Calculated properties

According to MACE-MPA-0 (machine-learned potential), TiMnTe₈ (#89) (remark: doubtful: it relaxed to a cell whose proportions differ from the given one's by over 8%) has a volume of 29.6 Å³ per atom. According to r2SCAN+D3(BJ), WMo₂S₂Te₄ (#156) has a volume of 23.3 Å³ per atom. At the r2SCAN+D3(BJ) level, 21H-carborundum (ε_biax = -1.5% in the (0001) plane) shows a volume of 10.0 Å³ per atom. Experiment gives unstrained SiC (R3m) a volume of 10.33 Å³/atom (diffraction). According to r²SCAN, MnCo₈ (#139) has a volume of 11.1 Å³ per atom. According to GGA-PBEsol, Zn2Ti2SnO8 (C2/m) has a volume of 11.5 Å³ per atom. At the r²SCAN level, Li₂AgTaSe₂S₂ (#42) shows a volume of 23.8 Å³ per atom. At the r²SCAN level, CrPd₉Ag₂ (#123) (alternating spin-up and spin-down (110) planes) shows a volume of 15.1 Å³ per atom. At the MACE-MPA-0 (machine-learned potential) level, Pt3Ni3GeSi2 (I-4m2) (at 2 GPa) shows a volume of 14.5 Å³ per atom. According to PET-OMat-S+D3(BJ) (machine-learned potential), magnesium thioindate (#166) has a volume of 23.6 Å³ per atom. As measured, MgIn2S4 (Fd-3m) has a volume of 21.80 Å³/atom (diffraction). At the PET-OMAD-S+D3(BJ) (machine-learned potential) level, C₂H₄S₂ (#33) (remark: doubtful: it relaxed to a cell whose proportions differ from the given one's by over 8%) shows a volume of 12.4 Å³ per atom. At the SevenNet-l3i5 (machine-learned potential) level, copper(II) hexafluorotitanate (#163) shows a volume of 12.8 Å³ per atom. According to r2SCAN+rVV10, V₂WMo₂ (#166) has a volume of 14.5 Å³ per atom. At the PET-OMat-S (machine-learned potential) level, AuAg (#221) shows a volume of 18.0 Å³ per atom. According to rev-vdW-DF2, copper(I) dicyanamide (#63) has a volume of 13.4 Å³ per atom. According to PET-OMat-S (machine-learned potential), NiCoSn₄ (#97) has a volume of 18.9 Å³ per atom. At the r²SCAN level, MnFe₃Co₃Pt (#25) shows a volume of 12.3 Å³ per atom. According to PET-OMat-S (machine-learned potential), Co₃Ni₇ (#38) (-1% axial strain in the [100] direction) has a volume of 10.8 Å³ per atom. According to GGA-PBEsol, La₂Ag₃Al₄Ge (#115) has a volume of 20.5 Å³ per atom. According to LAK, BaSrScSbO₆ (#146) has a volume of 13.8 Å³ per atom. According to PET-OMat-S (machine-learned potential), Cu₃SbSe₄ (#38) has a volume of 22.4 Å³ per atom. Experimentally, Cu3SbSe4 (I-42m) has a volume of 22.59 Å³/atom (diffraction). According to r2SCAN+D3(BJ), thiourea (thiocarbamide) (#62) has a volume of 10.4 Å³ per atom. In experiments on CH4N2S (Pnma), the volume is 11.27 Å³/atom (diffraction). According to r²SCAN, TiNbCo₅Ni (#25) (remark: doubtful) has a volume of 11.7 Å³ per atom. At the r²SCAN level, Lu₃Ru₂Al (#123) (ε_biax = -3.6% in the (001) plane) shows a volume of 18.9 Å³ per atom. According to PET-OMat-S (machine-learned potential), LuNiPb (#186) (pressure: 2 GPa) has a volume of 20.4 Å³ per atom.